Computed values

crystal & symmetry & case & theory & remark & result & measured \\
\hline
hexagonal TeZn & P6$_3$mc & - & LDA & - & average volume per atom 28.0 Å3/atom & TeZn (F-43m): volume = 28.22 Å³/atom (diffraction) \\
tetragonal GeO$_4$Ti & P$\bar{4}$2$_1$m & ε$_{biax}$ = -1.5% in the (001) plane & PBE0 & - & calculated bandgap energy 3.95 eV & - \\
rhombohedral Al$_4$C$_6$Hf$_3$ & R$\bar{3}$m & ε$_{biax}$ = -0.75% in the (0001) plane & PBEsol & - & average volume per atom 11.6 Å3/atom & - \\
trigonal Ge$_2$SbScTe$_5$ & P3m1 & +3% biaxial strain in (0001), no Poisson relaxation & rev-vdW-DF2 & - & E$_{strain}$ 15.29 meV per atom; mean biaxial stress (tension positive) 2.652 GPa & - \\
monoclinic ordered Sn$_{0.125}$Si$_{0.875}$ & Pm & - & r2SCAN & - & elastic Debye temperature θ$_D$ 523.7 K & - \\
tetragonal Al$_2$CuRh & P4/mmm & - & PBE & without LO-TO splitting & top zone-centre optical mode 361 cm^-1 & - \\
Ga3AlAs3Bi & Pm & - & PET-OMat-S (machine-learned potential) & without LO-TO splitting & top zone-centre optical mode 334 cm^-1 & - \\
monoclinic CoIr$_2$NiSi$_4$ & Pm & under 4 GPa pressure & LDA & - & density of electronic states g(E) within roughly 0.2 eV on either side of the Fermi level 0.307 states/eV per atom & - \\
trigonal O$_4$SnZr & P$\bar{3}$m1 & ε$_{biax}$ = -0.75% in the (0001) plane & PBE+D3(BJ) & - & average volume per atom 13.8 Å3/atom & - \\
Zn4SSe3 & P1 & Cm order with 42% unlike pairs & PBEsol & doubtful: it relaxed to a cell whose proportions differ from the given one's by over 8% & calculated bandgap energy 1.35 eV & - \\
cubic Br$_6$Cs$_2$Se & Fm$\bar{3}$m & ε$_{biax}$ = +1% in the (001) plane & PBEsol & - & calculated density 4.452 g cm⁻³; mean NN distance 2.844 Å; d$_{min}$(Br–first shell) 2.576 Å; largest Br–ligand distance in the first coordination shell 2.578 Å; out-of-plane strain normal to (001) -0.938 % & - \\
cubic FeO$_6$Pb$_2$Ta & Fm$\bar{3}$m & +2% biaxial strain in (111), no Poisson relaxation & PBEsol & doubtful & magnetization M 0.50 μB per atom & - \\
orthorhombic ordered Sn$_{0.5}$Si$_{0.5}$O$_2$ & Cmmm & - & PBEsol & - & calculated E$_g$^dir 2.071 eV & - \\
tetragonal AlLiZn & P4mm & - & r2SCAN & - & calculated bandgap energy 0.00 eV & - \\
Cr3Si-type Nb$_3$Sb & - & ε$_{biax}$ = -2% in the (111) plane & r2SCAN & - & a-axis length 5.246 Å; calculated density 9.224 g cm⁻³; mean NN distance 2.696 Å; d$_{min}$(Nb–first shell) 2.623 Å; largest Nb–ligand distance in the first coordination shell 3.295 Å; out-of-plane strain normal to (111) 1.950 % & unstrained Nb3Sb (β-W, Pm-3n): a = 5.263 Å, density = 9.126 g/cm³ \\
chalcopyrite ZnGeAs2 & I-42d & -3% uniaxial strain along [001], other dimensions held & PBE & - & E$_{strain}$ 6.469 meV per atom; uniaxial stress (tension positive) -2.905 GPa & - \\
orthorhombic ordered Hf$_{0.5}$Ti$_{0.5}$GeSi & F222 & - & r2SCAN & - & ΔE$_f$ -0.42 eV atom⁻¹ & - \\
SiPBr & Ima2 & - & PBE+D3(BJ) & - & average volume per atom 26.3 Å3/atom & - \\
orthorhombic FeO$_4$Ta & Cmm2 & - & LAK & not the ground state & maximum local spin moment 4.203 μB & FeO4Ta (P42/mnm): ordered moment = 2.96 μB (for Fe, 77 K) \\
hexagonal AlTi & P$\bar{6}$m2 & - & r2SCAN & - & density of electronic states g(E) within roughly 0.2 eV on either side of the Fermi level 1.080 states/eV per atom; ⟨v$_F$⟩ 3.321 10⁵ m/s & - \\
tetragonal As$_2$GaIn$_2$P & P$\bar{4}$m2 & ε$_{biax}$ = +2% in the (001) plane & PBEsol & - & average volume per atom 25.8 Å3/atom & - \\
trigonal CGe$_5$Pb$_2$Si$_4$ & P3m1 & under 3 GPa pressure & rVV10 & - & average volume per atom 21.5 Å3/atom & - \\
CaF2 & Fm-3m & - & GW (G0W0 from LDA) & - & calculated E$_g$^dir 11.04 eV & smallest direct gap = 11.7 eV (fluorite, single crystal, Γ15-Γ1 interband transition, above exciton peak, reflection spectra) \\
monoclinic HfO$_6$RuSr$_2$ & C2/m & - & PBEsol & - & density of electronic states g(E) within roughly 0.2 eV on either side of the Fermi level 0.268 states/eV per atom; spin polarization P close to the Fermi level -92.74 % & - \\
orthorhombic Ge$_3$Hf$_3$N$_8$ & Imm2 & - & PET-MAD-S 1.6 (machine-learned potential) & - & shear modulus (VRH average) 92.30 GPa; Young's modulus (Voigt–Reuss–Hill average) 236.9 GPa; isotropic Poisson ratio (VRH) 0.283; isotropic aggregate V$_P$ 5.928 km s⁻¹; polycrystalline transverse sound velocity 3.259 km s⁻¹; elastic Debye temperature θ$_D$ 474.9 K & - \\
tetragonal CoFeMn & I4mm & sheared by +3.38% between the [100] and [001] axes & PBEsol & doubtful & density of electronic states g(E) within roughly 0.2 eV on either side of the Fermi level 1.489 states/eV per atom; ⟨v$_F$⟩ 2.543 10⁵ m/s; spin polarization P close to the Fermi level -26.38 %; maximum local spin moment 1.778 μB & - \\
hexagonal NaPSn & P6$_3$mc & ε$_{biax}$ = +1% in the (10$\bar{1}$0) plane & AM05 & - & hole eff. mass (directional harmonic avg.) 0.474 m0; E$_{strain}$ 0.801 meV per atom; mean biaxial stress (tension positive) 0.661 GPa & - \\
Mg5S4Te & R-3m & - & PBEsol & - & a-axis length 3.767 Å; c 46.23 Å; calculated density 3.309 g cm⁻³; mean NN distance 2.645 Å & - \\
GaAl6N7 & R3m & +3% biaxial strain in the (0001) plane, other dimensions held & PET-OMAD-S+D3(BJ) (machine-learned potential) & - & E$_{strain}$ 27.80 meV per atom; mean biaxial stress (tension positive) 13.39 GPa & - \\
Sn2STe & P4/mmm & at 0.5 GPa & RPBE & without LO-TO splitting & top zone-centre optical mode 95 cm^-1 & - \\
trigonal Ge$_5$Si & P$\bar{3}$m1 & ε$_{biax}$ = -3% in the (0001) plane & LDA & - & lowest ω$_{opt}$(Γ) (< 0 if imaginary) 37.99 cm^-1 & - \\
tetragonal ordered Mg$_{0.5}$Cd$_{0.25}$Zn$_{0.25}$S & P4mm & under 1.5 GPa pressure & PBEsol & - & calculated E$_g$^dir 1.356 eV & - \\